First-principles data

Crystal, Symmetry, Case, Method, Remark, ΔH_f [eV per atom], measured
Cd3HgTe3S, Cm, -, PBEsol, -, -0.33, -
SrCu2O3, Pmmn, -, PBE+D3, doubtful: it includes the strain energy of another functional's geometry, -1.33, -
orthorhombic WTe2, -, "2D slab, 1 layer", rVV10, doubtful: it includes the strain energy of another functional's geometry, 0.13, -
WMoIrCo5, Amm2, -, PET-OMat-S (machine-learned potential), -, -0.13, -
Ti2N, I41/amd, -, RPBE, doubtful: it includes the strain energy of another functional's geometry, -1.13, Ti2N (P42/mnm): formation enthalpy -397.4 kJ/mol (handbook value quoted as experimental)
BiSbAsPO10, P1, -, r2SCAN, doubtful: it includes the strain energy of another functional's geometry, -1.50, -
Si3GeC2O4, C2, -, PBE+D3(BJ), -, -1.38, -
Cu2Al3, P-3m1, -, revPBE, doubtful: it includes the strain energy of another functional's geometry, -0.15, -
BiSbTe2Se, R3m, -, PET-OMat-S+D3(BJ) (machine-learned potential), -, -0.22, -
WAlN2, P3m1, -, MACE-MPA-0 (machine-learned potential), -, -0.69, -
W2Se3S, Cm, "2D slab, 1 layer", PET-OMat-S+D3(BJ) (machine-learned potential), -, -0.55, -
Zn2Al3CrS8, R-3m, -, PBE, -, -0.97, -
Na4Fe3ZnAs4, Pmm2, -, PET-OMat-S (machine-learned potential), -, -0.26, -
LuYO3, Cm, -, MACE-MPA-0 (machine-learned potential), -, -3.70, -
InAl2GaO6, R3, -, PBEsol, -, -2.44, -
tetragonal perovskite SrRuO3, I4/mcm, -, PBE, doubtful: it includes the strain energy of another functional's geometry, -1.78, -